When β-PbO (Pbcm, #57) is calculated with HSE06, the calculated bandgap energy is 2.95 eV. As measured, it has a band gap of 2.7 eV (β-PbO massicot, orthorhombic).
We ran rSCAN on ScAlN$_{2}$ (P3m1, #156) and found that its calculated bandgap energy is 3.55 eV.
When Ge$_{5}$Si$_{2}$C (Cmm2, #35) (at p = 16 GPa) is calculated with sX-LDA, the calculated bandgap energy is 0.00 eV.
We ran DD-RSH-CAM on monoclinic AlNbO$_{4}$ (C2/m, #12) and found that its calculated bandgap energy is 6.69 eV.
We ran r2SCAN+D3(BJ)-ATM on H$_{2}$InCl$_{5}$ (P1, #1) and found that its calculated bandgap energy is 3.99 eV.
When In$_{3}$Al$_{4}$P$_{4}$Bi$_{3}$ (R3m, #160) is calculated with HSE12, the calculated bandgap energy is 0.00 eV.
We ran PBEsol on HIrSSe (R3m, #160) and found that its calculated bandgap energy is 1.24 eV.
When Cd$_{4}$Bi$_{2}$O (I4/mmm, #139) is calculated with HISS+SOC, the calculated bandgap energy is 0.00 eV.
We ran HSE06 on Rb$_{2}$SICl$_{3}$Br$_{2}$ (Fmm2, #42) and found that its calculated bandgap energy is 2.14 eV.
We ran HISS on AgZnVO$_{4}$ (I-4, #82) (+0.8% equibiaxial strain in (100)) and found that its calculated bandgap energy is 4.82 eV.
When Ta$_{2}$CN (Cmc2$_{1}$, #36) is calculated with PBEsol, the calculated bandgap energy is 0.00 eV.
We ran MN15-L on InGa$_{3}$N$_{4}$ (P-43m, #215) (under uniaxial strain of -1% in the [110] direction) and found that its calculated bandgap energy is 1.27 eV. In experiments on In0.25Ga0.75N (alloy, wurtzite, P63mc), the band gap is 2.71 eV (film, spectroscopic ellipsometry).
When B1 MgO is calculated with HSE06, the calculated bandgap energy is 6.54 eV. When it is measured, the band gap is 7.5 eV (rocksalt, direct).
When LaNiCu$_{2}$ (R-3m, #166) (keeping the SrNiCu$_{2}$ lattice) is calculated with PBEsol, the calculated bandgap energy is 0.00 eV.
We ran TPSSh on Ge$_{6}$SSe$_{4}$Te (P3m1, #156) (remark: doubtful) and found that its calculated bandgap energy is 0.52 eV.
We ran HSE06 on TaAgCo2 (P4/mmm) and found that its calculated bandgap energy is 0.00 eV.